Calculated properties

| Crystal | Symmetry | System | Theory | Remark | Volume [Å³ per atom] | experimental value |
|---|---|---|---|---|---|---|
| Cs₂NaAlH₆ | Fm3̄m | - | MS-PBEl | - | 16.7 | - |
| Nb3MoC2N2 | Pmm2 | - | PET-OMat-S (machine-learned potential) | - | 11.1 | - |
| Nb₂RuMo₄ | R3m | - | SevenNet-l3i5 (machine-learned potential) | - | 16.2 | - |
| ordered Sn₀.₅Ge₀.₅ | P3̄m1 | at 2 GPa | DFT (r2SCAN) | - | 28.0 | - |
| VS | Cm | - | DFT (r2SCAN) | - | 14.1 | VS (P63/mmc): volume = 14.21 Å³/atom (diffraction) |
| V5Ni | P2/m | +1% biaxial strain in the (001) plane | DFT (PBEsol) | doubtful: it relaxed to a cell whose proportions differ from the given one's by over 8% | 12.6 | - |
| Ca2ZnF6 | P-3m1 | - | mBEEF | - | 12.1 | - |
| HfSH₂ | R3m | - | hybrid DFT (HSE06) | - | 10.9 | - |
| SnGeO4 | Pmmm | +4.5% uniaxial strain along [100] | MACE-MPA-0 (machine-learned potential) | - | 11.4 | - |
| Hg₃Ga₃SbAs₂Te₃ | Cm | - | DFT (r2SCAN) | - | 29.6 | - |
| Hf₂Ti₂O | P4/mmm | - | DFT (r2SCAN) | - | 16.1 | - |
| HfVO4 | I41md | - | DFT (PBEsol) | - | 11.0 | - |